First-principles data

At the PBEsol level, In₂ScYN₄ [P4mm, No. 99] (-1% uniaxial strain along [001]) shows a V/N of 12.7 A^3/atom.
At the HSE06 level, SrPtSb2 [Cmmm] shows a V/N of 27.2 A^3/atom.
In the lab, CdAg (Pm-3m) shows a volume of 18.46 Å³/atom (diffraction). According to CHGNet 0.3.0 (machine-learned potential), CdAg [P4/mmm, No. 123] has a V/N of 19.5 A^3/atom.
In the lab, unstrained TeO3 (R-3c) shows a volume of 11.35 Å³/atom (diffraction). According to r2SCAN, β-tellurium trioxide (-4.5% biaxial strain in the (11-20) plane) has a V/N of 10.7 A^3/atom.
According to LDA, AgLiTeBr₆ [R3, No. 146] has a V/N of 25.1 A^3/atom.
According to PBEsol, SnIn₄Sb [P4/mmm, No. 123] has a V/N of 26.0 A^3/atom.
According to PBEsol, ZnMgSe₂ [P4̄m2, No. 115] (at 2 GPa) has a V/N of 23.4 A^3/atom.
At the r2SCAN level, ZnCd4S2Se3 [R3m] (-2% biaxial strain in the (0001) plane) shows a V/N of 25.6 A^3/atom.
As measured, HfSiO4 (I41/amd) has a volume of 10.73 Å³/atom (diffraction). At the r²SCAN+D3(BJ)-ATM level, hafnium silicate [I4₁/amd, No. 141] shows a V/N of 10.7 A^3/atom.
At the PBEsol level, SnCuHf [P6₃mc, No. 186] (-2% uniaxial strain along [1-100]) shows a V/N of 17.8 A^3/atom.
According to PBEsol, Rb₂K₂CsF₅ [C2/m, No. 12] has a V/N of 21.6 A^3/atom.
According to r²SCAN+D3(BJ), Mo₂LaSi₂N [I4/mmm, No. 139] has a V/N of 16.7 A^3/atom.